In2SnSe4 in C2/m, no. 12
functional: r²SCAN
mean atomic volume: 27.5 Å³/atom

Cu5Ag in P-6m2, no. 187
functional: PET-OMAD-S (machine-learned potential)
mean atomic volume: 12.4 Å³/atom

TlGaS2 in I4/mcm
functional: r²SCAN
mean atomic volume: 25.3 Å³/atom

YbNi4Cd in F-43m, no. 216, -1% (111) biaxial strain
functional: GGA-PBEsol
mean atomic volume: 13.5 Å³/atom

BSi2As in I-42d, no. 122, +0.75% (001) biaxial strain
functional: r²SCAN+D3(BJ)
mean atomic volume: 16.2 Å³/atom

nickel metasilicate (NiSiO3) in R-3, no. 148
functional: HSE
mean atomic volume: 8.7 Å³/atom

AuAg3In2 in Amm2
functional: r²SCAN+SOC
mean atomic volume: 18.9 Å³/atom

rutile stannic oxide in P42/mnm, no. 136, +0.75% (100) biaxial strain
functional: PET-MAD-S 1.6 (machine-learned potential)
mean atomic volume: 12.2 Å³/atom
measured: unstrained SnO2 (P42/mnm): volume = 11.92 Å³/atom (diffraction)

MgHfPtZn in F-43m, no. 216
functional: TM
mean atomic volume: 16.6 Å³/atom

aluminum nitride (AlN) in P42/mnm, no. 136
functional: r²SCAN+rVV10
mean atomic volume: 10.8 Å³/atom
measured: AlN (P63mc): volume = 10.43 Å³/atom (diffraction)

SnGe2Pb2 in Imm2, no. 44
functional: HSE
mean atomic volume: 32.4 Å³/atom

Ca4La2AlInO2 in I4/mmm, no. 139
functional: AM05
mean atomic volume: 23.4 Å³/atom

Nb6WPt in I4/mmm, no. 139
functional: HSE
mean atomic volume: 17.2 Å³/atom

BaSr3S4 in Cmmm
functional: GGA-PBEsol
mean atomic volume: 27.9 Å³/atom

RbAgTiF6 in P312, no. 149
functional: LDA
mean atomic volume: 17.1 Å³/atom

rhombohedral aluminium carbide, -2% (10-10) biaxial strain
functional: r²SCAN
mean atomic volume: 11.1 Å³/atom
measured: unstrained Al4C3 (R-3m): volume = 11.42 Å³/atom (diffraction)

3R-WS2 in R3m, -2.4% uniaxial strain along [1-100]
functional: r²SCAN+D3(BJ)
mean atomic volume: 17.7 Å³/atom
measured: unstrained WS2 (R3m): volume = 17.74 Å³/atom (diffraction)

cuprite copper(I) oxide
functional: rigid-ion Morse (force field)
mean atomic volume: 13.0 Å³/atom
measured: volume = 12.97 Å³/atom (diffraction)

MgScRu in P-62m, no. 189
functional: MACE-MPA-0 (machine-learned potential)
mean atomic volume: 17.9 Å³/atom

half-Heusler TaIrGe
functional: r²SCAN
mean atomic volume: 17.9 Å³/atom

VRh3 in Pm-3m
functional: vdW-DF3-opt2
mean atomic volume: 13.5 Å³/atom
measured: volume = 13.55 Å³/atom (diffraction)

PtPbBiO6 in P312, +2.4% biaxial strain in the (0001) plane
functional: r²SCAN
mean atomic volume: 14.1 Å³/atom

copper(II) oxide (CuO) in P42/mmc, no. 131, +1.5% (100) biaxial strain
functional: GGA-PBEsol
mean atomic volume: 10.8 Å³/atom
measured: unstrained CuO (C2/c): volume = 10.13 Å³/atom (diffraction)

BaAg3Si in R3m
functional: BEEF-vdW
mean atomic volume: 25.0 Å³/atom